Calculated properties

Calculations on monoclinic Pb6 S3 Se1 Te2 (C2/m) with HSE06 (remark: without LO-TO splitting) yield a highest phonon wavenumber at q = 0 (without LO–TO splitting) of 186 cm-1.
With HSE06, we obtain for tetragonal Cu1 Ge1 Ti2 (P4/mmm) (keeping the Ti<sub>2</sub>CuSn lattice) (remark: without LO-TO splitting) a highest phonon wavenumber at q = 0 (without LO–TO splitting) of 282 cm-1.
Calculations on wolframite-type indium niobate with HSE12s+SOC (remark: without LO-TO splitting) yield a highest phonon wavenumber at q = 0 (without LO–TO splitting) of 847 cm-1. Experimentally, it has a highest zone-centre phonon of 817 cm⁻¹ (powder, Raman spectroscopy).
With r2SCAN, we obtain for orthorhombic Fr1 H1 Pt1 (Cmcm) (remark: without LO-TO splitting) a highest phonon wavenumber at q = 0 (without LO–TO splitting) of 1634 cm-1.
Calculations on Sn4PbS2Se3 (Imm2) (at 1 GPa) with r2SCAN (remark: without LO-TO splitting) yield a highest phonon wavenumber at q = 0 (without LO–TO splitting) of 205 cm-1.
With PBEsol, we obtain for trigonal Br1 Fe1 Na1 O6 (P312) (keeping the NaFeO<sub>6</sub>I lattice) (remark: without LO-TO splitting) a highest phonon wavenumber at q = 0 (without LO–TO splitting) of 665 cm-1.
With PBEsol, we obtain for LuRhPtAu (Pmmm) (on the lattice of ScRhPtAu) (remark: without LO-TO splitting) a highest phonon wavenumber at q = 0 (without LO–TO splitting) of 202 cm-1.
With r2SCAN, we obtain for rhombohedral Mo2 V3 (R-3m) (pressurized to 6 GPa) (remark: without LO-TO splitting) a highest phonon wavenumber at q = 0 (without LO–TO splitting) of 291 cm-1.
With r2SCAN, we obtain for Ni4W (I4/m) (remark: without LO-TO splitting) a highest phonon wavenumber at q = 0 (without LO–TO splitting) of 271 cm-1.
With MACE-MPA-0 (machine-learned potential), we obtain for monoclinic Ca1 N2 O8 Sn1 (C2/m) (remark: without LO-TO splitting) a highest phonon wavenumber at q = 0 (without LO–TO splitting) of 1132 cm-1.
Calculations on rhombohedral Al2 B2 Ca1 O7 (R32) with PET-MAD-S 1.6 (machine-learned potential) (remark: without LO-TO splitting) yield a highest phonon wavenumber at q = 0 (without LO–TO splitting) of 1256 cm-1.
Calculations on hexagonal As2 Au1 Ba2 Li1 (P-6m2) with SevenNet-0 (machine-learned potential) (remark: without LO-TO splitting) yield a highest phonon wavenumber at q = 0 (without LO–TO splitting) of 301 cm-1.
Calculations on Ru2Cu (P-6m2) (on the lattice of Ru2Rh) with r2SCAN (remark: without LO-TO splitting) yield a highest phonon wavenumber at q = 0 (without LO–TO splitting) of 271 cm-1.
With PET-OMat-S (machine-learned potential), we obtain for monoclinic K2 Mg2 Sn1 Te4 (C2/m) (keeping the Tl<sub>2</sub>SnMg<sub>2</sub>Te<sub>4</sub> lattice) (remark: without LO-TO splitting) a highest phonon wavenumber at q = 0 (without LO–TO splitting) of 293 cm-1.
With LDA, we obtain for tetragonal As1 B2 N1 (P-4m2) (+1% biaxial strain parallel to (001)) (remark: without LO-TO splitting) a highest phonon wavenumber at q = 0 (without LO–TO splitting) of 840 cm-1.
Calculations on tetragonal Cu2 Hg1 O4 (I4<sub>1</sub>/amd) with PBEsol (remark: without LO-TO splitting) yield a highest phonon wavenumber at q = 0 (without LO–TO splitting) of 633 cm-1.